Simulation summary

With GGA-PBEsol, we obtain for NbW2MoSi8 in Cmmm a lattice constant a of 4.545 Å, a lattice constant b of 7.903 Å, a lattice constant c of 9.087 Å, a density of 7.949 g/cm³, a mean distance to the nearest neighbour of 2.612 Å and a shortest distance between two atoms of 2.600 Å.

Calculations on a (010) film of MgIn2 (about 9 Å thick ({001} on the underlying tetragonal axes), with Ga for the outermost In) with GGA-PBEsol yield a mean distance to the nearest neighbour of 2.815 Å, a height between the outermost atoms of 6.133 Å and a distance from a replaced site to the nearest atom of the rest of the film of 2.758 Å.

With r²SCAN, we obtain for cubic cesium lead trichloride in Pm3̄m, #221 a formation energy of -1.75 eV/atom.

Calculations on the (11-20) surface of Bh CoPt in P-6m2 (6.7 Å film) with GGA-PBEsol yield a surface energy of 2.45 J/m2.

With GGA-PBE, we obtain for Zn₆AlGa₃O₁₂ in Pm, #6 a volume of 11.4 Å³/atom.

With r2SCAN0, we obtain for In₂Ga₃N₅ in R3m, #160 a calculated widest gap near the Fermi level of 2.139 eV and a calculated gap between filled and empty levels of 2.139 eV. In the lab, In2Ga3N5 (alloy, P63mc) shows a band gap of 2.05 eV (film, optical transmission).

Calculations on cesium hexaiodostannate(IV) double perovskite with r²SCAN yield a calculated band gap of 0.23 eV.

Calculations on Al₂AsSb in R3m, #160 with TPSS yield an electron effective mass of 0.11 m_e.